Simulation summary

Cs4Fe3AuAl3H18 (space group P-1)
functional: r²SCAN+rVV10
formation energy from the elements: -0.23 eV per atom

tetragonal BeGa₂SnAs₄ (space group I4̄2m), (110) facet
functional: r2SCAN
specific surface energy: 0.78 J/m2

orthorhombic Y₁₂Cu₅Sn (space group Immm)
functional: r2SCAN
formation energy from the elements: -0.25 eV per atom

rhombohedral KYO₂ (space group R3̄m)
functional: PBEsol
crystal density: 4.23 g/cm^3
energy above the convex hull of competing phases: -130 meV/atom

hexagonal Li₂S (space group P6₃/mmc)
functional: MPB, on r²SCAN with the gap of HSE06
minimum wavelength for anomalous GVD in a waveguide: 695 nm

pyrochlore Lu2V2O7 (space group Fd-3m)
functional: r²SCAN+U
magnetization M: 0.18 μB/atom
measured: net moment 0.176 μB/atom (at 5 K, by magnetisation measurements, on a polycrystal)

hexagonal Cu₂O (space group P6₄22)
functional: r2SCAN
magnetization M: 0.00 μB/atom

orthorhombic Sc₃Hf₂Pt₂Au₃Sn₅ (space group Imm2)
functional: HSE06
computed E_g: 0.63 eV

LuCuO2 (space group P63/mmc)
functional: r2SCAN
K_0: 136 GPa

orthorhombic ordered BeTe₀.₅Se₀.₅ (space group Pna2₁), (120) facet
functional: r2SCAN
specific surface energy: 0.43 J/m2

monoclinic Tb₄Fe₂O₉ (space group P2₁/c), temperature: 300
functional: Boltzmann equation in r²SCAN
mean relative phonon linewidth at room temperature (r2SCAN): 4.1 %
off-diagonal share of κ_lat at room temperature with the r2SCAN meta-GGA: 28 %

ZrV2O7 (space group Pa-3), window: 700 1400
functional: r2SCAN
Raman shift of the strongest line from 700 to 1400 cm⁻¹: 795 cm-1
scattering efficiency S of the strongest band at Raman shifts from 700 to 1400 cm⁻¹: 933.3 10⁻⁹ per cm and steradian
total Raman dS/dΩ (non-LO modes, 700–1400 cm⁻¹): 1374.0 10⁻⁹ per cm and steradian
integrated intensity of the strongest Raman peak between 700 and 1400 cm⁻¹ relative to the whole spectrum: 52 %
maximum zone-center phonon frequency without the nonanalytic correction: 1046 cm-1
measured: highest zone-centre phonon 1023 cm⁻¹ (powder, 295 K, Raman)

rhombohedral FeCrF₆ (space group R3̄)
functional: r²SCAN+U
maximum atomic magnetic moment μ_max: 4.10 μ_B
spontaneous magnetization: 0.24 T
lowest energy among non-FM spin configurations, referenced to FM: -34 meV per magnetic atom

Tl4Zr3Te8 (space group P4132)
functional: r²SCAN+rVV10
K_0: 29 GPa

monoclinic ordered W₀.₅Mo₀.₅Te₂ (space group Cm), temperature: 600, bands: hse06, carriers: holes, doping: 19
functional: strained cells' stresses (r²SCAN)
longitudinal elastic modulus (AMSET input): 52 GPa

rhombohedral ordered Si₃Sb₁.₅As₀.₅ (space group R3m), (011̄8) facet
functional: r²SCAN+rVV10
remark: may be polar
specific surface energy: 0.86 J/m2

Sr2ZrO4 (space group Pbca)
functional: r²SCAN, of the electrons alone, at long wavelengths
linear birefringence: 0.018
refractive index: 1.959

orthorhombic ReOs₂GaGe₄ (space group Pnn2)
functional: r2SCAN
G: 105 GPa
elastic modulus (E): 268 GPa

rhombohedral MgAs₂Cl₂ (space group R3̄m)
functional: HSE06
smallest HSE06 direct gap between the first and second conduction bands near the band edge (up to 5 eV): 1.73 eV

tetragonal MgGeN₂ (space group I4̄2d), (111) facet
functional: r2SCAN
remark: may be polar
specific surface energy: 2.33 J/m2

B4O3N2 (space group P1)
functional: r²SCAN+rVV10
crystal density: 2.39 g/cm^3
energy above the convex hull of competing phases: 45 meV/atom
cohesive energy per atom: 6.83 eV per atom

orthorhombic ZrMoN₂ (space group Pnma)
functional: r2SCAN
magnetization M: 0.00 μB/atom

AgInTe2 (space group I-42d), temperature: 600, bands: hse06, carriers: holes, doping: 19
functional: phonons at Γ and the response to a field (r²SCAN)
total (electronic + ionic) dielectric constant passed to AMSET: 12.3
effective polar optical phonon energy: 19 meV

CoBO3 (space group R-3c), (10-17) surface, no spin
functional: r2SCAN
remark: may be polar
specific surface energy: 1.91 J/m2

orthorhombic ordered Sn₀.₅Ge₀.₅O₂ (space group Cmmm), temperature: 300
functional: Boltzmann equation in PET-MAD, on a structure that the potential relaxed and DFT didn't
κ_C/(κ_P + κ_C) at room temperature (phonon BTE, ML potential): 0.72 %
fraction of the scattering of heat-carrying phonons arising from four-phonon (4ph) processes at room temperature in a Boltzmann transport calculation with a machine learning interatomic potential (MLIP): 4.2 %
thermal-conductivity-weighted median phonon mean free path at room temperature from the BTE with a machine-learning interatomic potential: 64.1 nm
300 K lattice thermal conductivity (LTC) along a from the Peierls–Boltzmann equation using a machine-learned potential: 35.37 W m⁻¹ K⁻¹
bb component of the lattice thermal conductivity tensor at room temperature (BTE with MLIP force constants): 23.27 W m⁻¹ K⁻¹
κ_L,c(300 K) from MLIP + phonon BTE: 36.55 W m⁻¹ K⁻¹

tetragonal NaGaGeSe₄ (space group I4̄)
functional: r²SCAN+rVV10
magnetization M: 0.00 μB/atom

HfSiO4 (space group I41/amd), temperature: 300
functional: Boltzmann equation in PET-MAD, on a structure that the potential relaxed and DFT didn't
mean lattice thermal conductivity κ_L at room temperature (BTE, machine learning potential): 21.50 W m⁻¹ K⁻¹
phonon thermal conductivity in the direction of highest conductivity at room temperature from Boltzmann transport calculations with an ML potential: 26.95 W m⁻¹ K⁻¹
smallest principal value of the MLIP-based BTE lattice thermal conductivity tensor at room temperature: 18.78 W m⁻¹ K⁻¹
lattice thermal conductivity anisotropy ratio κ_max/κ_min at room temperature (BTE, machine-learned potential): 1.43
average lattice thermal conductivity without isotope scattering at room temperature from the Boltzmann transport equation with a machine-learned interatomic potential: 21.67 W m⁻¹ K⁻¹
mean ratio of phonon linewidth to phonon frequency at room temperature from the Boltzmann equation with MLIP force constants: 0.95 %
measured: thermal conductivity 13.3 W/(m K) (polycrystal, 97.6% dense, 303 K, laser flash and hot disk)

monoclinic NaCaIn₄N₄ (space group P2/m), (102̄) facet
functional: r²SCAN+rVV10
electron work function: 3.45 eV

orthorhombic NaAlBiSb₃ (space group Pnma)
functional: r²SCAN+rVV10
volume: 30.9 Å^3/atom

ZnCoCr4O8 (space group F-43m), temperature: 300
functional: r²SCAN+U
four-phonon contribution to the total scattering rate of heat-carrying phonons at room temperature (BTE, r2SCAN+U): 4.0 %
Λ_50 (r2SCAN+U phonon BTE, 300 K): 236.9 nm

Rb6MnInO6 (space group P-1)
functional: r²SCAN+U
volume: 21.3 Å^3/atom

tetragonal V₃B₄ (space group P4̄m2)
functional: r2SCAN
phonon-limited resistivity at room temperature along the most conductive direction (r2SCAN): 9.31 μΩ cm
resistivity anisotropy ρ_max/ρ_min (r2SCAN): 1.12
ρ_ph(77 K) from Ziman's formula with r2SCAN: 0.33 μΩ cm
temperature coefficient of the phonon-limited resistivity at room temperature: 0.504 % per K
Drude momentum relaxation time at room temperature calculated with r²SCAN: 26.3 fs
unscreened plasma frequency ω_p from the r²SCAN functional: 4.30 eV